Simulation summary

formula; symmetry; case; method; remark; calculated smallest direct gap [eV]; lab value
cubic potassium cadmium trifluoride; Pm-3m; in the KZnF3 lattice; HSE06 hybrid DFT; -; 8.812; -
sinoite (disilicon dinitride oxide); -; biaxially strained by -2.4% in the (001) plane, cell otherwise fixed; HSE06 hybrid DFT; -; 6.980; -
orthorhombic HfSi3O8; C222; -; HSE06 hybrid DFT; -; 6.757; -
WMoS4; -; two-dimensional crystal; PBE0@PBE; -; 3.048; -
rhombohedral KLiTa2O6; R32; P = 1.5 GPa; DFT-LDA; -; 2.538; -
WSe2; -; sheet, on the lattice of WS2; HSE03; -; 2.598; -
trigonal MgHgZn2S4; P3m1; +2.4% biaxial strain parallel to (0001); PBE+D3; -; 0.919; -
rhombohedral Ta2Mo2O11; R-3m; P = 8 GPa; HSE03; -; 3.987; -
Ga2SeS; -; sheet; DFT (PBEsol); -; 2.376; -
hexagonal cadmium(II) selenide; P63mc; in the CdS lattice; r2SCAN meta-GGA; -; 1.388; unstrained CdSe (hexagonal, P63mc): band gap 1.74 eV
orthorhombic Ge2Si; Imm2; P = 2 GPa; DFT-LDA; -; 1.005; -
monoclinic NaYC2O6; C2; uniaxial strain ε = +1.6% along [100]; DFT (PBEsol); -; 4.579; -
trigonal BAl2N3; P3m1; P = 12 GPa; GW (G0W0 from PBE); -; 5.596; -
SnGe3S4; Pm; -; HSE06 hybrid DFT; doubtful; 0.566; Ge0.75Sn0.25S (Pnma): smallest direct gap 1.43 eV (nanostructure, diffuse reflectance)
Ba2ZrSnO6; P4/mmm; +2.4% biaxial strain in the (001) plane; HSE06@PBE; -; 4.117; unstrained BaZr0.5Sn0.5O3 (alloy, Pm-3m): band gap 4.2 eV (UV-vis diffuse reflectance at room temperature)
rhombohedral MgHgS2; R3m; -2.4% biaxial strain parallel to (0001); HSE06@PBE; -; 1.762; -
trigonal TiSiC2; P3m1; -; DFT-LDA; -; 0.913; -
In3Ga5TeSe7; Cm; +2.4% biaxial strain in the (100) plane, other dimensions held; PBE+D3(BJ); -; 0.148; -
BaPbSn2S4; C2/m; -; GW (G0W0 from PBE); -; 1.325; -
monoclinic Pb3Sn2TiO9; Pm; -; LDA+U; -; 2.111; -
monoclinic LuScTa2O8; P2; -; SCAN; -; 4.536; -
SnGeO2; Cmc21; -; HSE06 hybrid DFT; -; 2.980; -
orthorhombic BaCaNI; Pmm2; P = 4 GPa; LAK; -; 0.979; -
monoclinic WMo3O12; Pm; uniaxial strain ε = +2.4% along [100]; HSE06@PBE; -; 4.330; -
stannite Cu2HgSiTe4; -; -; r2SCAN meta-GGA; -; 0.317; -
monoclinic Ta3NbO10; Pm; +1.5% [001] uniaxial strain, lateral dimensions fixed; HSE06@PBE; -; 4.396; -
orthorhombic TiGeO4; Pmmm; -; GW (G0W0 from PBE); -; 2.835; -
orthorhombic ZrTi3N4Cl4; Cmm2; -; DFT-LDA; -; 0.746; -
trigonal lanthanum lutetium oxide; P3m1; +2% [0001] uniaxial strain, lateral dimensions fixed; DFT-LDA; -; 4.300; unstrained LaLuO3 (perovskite, Pnma): optical gap 5.6 eV
orthorhombic InAlPAs; Pmm2; P = 2 GPa; PBE+D3; -; 1.077; -
scheelite-type strontium molybdate(VI); -; -; optB86b-vdW; -; 3.693; -
orthorhombic Cd2ZnSe3; Imm2; -; HSE06@PBE; -; 1.608; Cd2ZnSe3 (alloy, P63mc): band gap 1.99 eV (295 K, photoluminescence)